Simulation summary

With WC, we obtain for trigonal Zr3CrIn2C2 in P3m1 a magnetic moment of 0.2 μB per atom.
With BLYP, we obtain for V2Ti2O7 in Fd-3m (on the lattice of Al2Ti2O7) a magnetic moment of 0.4 μB per atom.
Calculations on tetragonal Y2CoPt in P4/mmm with DFT-HSE06 yield a magnetic moment of 0.2 μB per atom.
With r2SCAN+rVV10, we obtain for MnNi2Al4 in R-3m a magnetic moment of 0.5 μB per atom.
Calculations on cubic Ni2GeO4 in Fd-3m with PBEsol+SOC yield a magnetic moment of 0.6 μB per atom.
Calculations on monoclinic CuMoO4 in P2/c with AM05 yield a magnetic moment of 0.0 μB per atom.
With vdW-DF-C09, we obtain for stannite-type CuMn2InSe4 in I-42m (-0.5% uniaxial strain along [110]) a magnetic moment of 0.0 μB per atom.
Calculations on tetragonal CsK2MnSe4 in I-42m (spin-parallel state) with DFT-HSE06 yield a magnetic moment of 0.2 μB per atom.
Calculations on tetragonal Pt5Ni in P4/mmm (opposite spins on successive (110) layers) with HISS (remark: doubtful) yield a magnetic moment of 0.0 μB per atom.
With DFT-PBEsol, we obtain for PuCoC2 in Amm2 a magnetic moment of 1.2 μB per atom.
Calculations on tetragonal SmCoSi in P4/nmm with mBEEF yield a magnetic moment of 2.1 μB per atom.
Experimentally, ZrFe2 (Fd-3m) has a net moment of 1.15 μB/atom (at 4.2 K, from the saturation magnetisation, on a single crystal). Calculations on cubic Laves phase ZrFe2 ((001) plane strained biaxially by -1%) with DFT-r2SCAN yield a magnetic moment of 1.1 μB per atom.